Calculated properties

Within GGA-PBEsol, C14 Laves phase TiFe2 (P63/mmc) is found to have a unit-cell edge length a of 4.635 Å, a c of 7.628 Å, a calculated density of 7.469 g/cc, an average nearest-neighbor distance of 2.425 Å, a shortest center-to-vertex distance in the Fe coordination polyhedron of 2.259 Å and a longest Fe–X distance (X = first-shell neighbor) of 2.375 Å. Experiment gives TiFe2 (P63/mmc) a = 4.77, c = 7.79 Å (MgZn2 type (C14)).
hexagonal TiTaSe4 (P-6m2, No. 187) was studied in PBE+D3(BJ), where its calculated density equals 7.303 g/cc, its average nearest-neighbor distance equals 2.575 Å, its unit-cell edge length a equals 3.435 Å, its c equals 12.12 Å and its average nearest-neighbor distance at the 6-coordinate Ti site equals 2.554 Å.
Within GFN1-xTB (tight binding), trigonal platinum disulfide (P-3m1, No. 164) (+1.6% biaxial strain in the (0001) plane, other dimensions held) is found to have a lowest zone-centre optic mode frequency (negative when imaginary) of -122.3 cm⁻¹.
β-manganese dioxide (-1.5% biaxial strain in the (001) plane) was studied in DFT-LDA, where its electronic density of states near the Fermi level (within about 0.2 eV) equals 0.245 states/eV per atom and its largest local spin magnetic moment μ_spin equals 2.574 Bohr magnetons. Experimentally, unstrained MnO2 (P42/mnm) has an ordered moment of 2.34 μB (for Mn).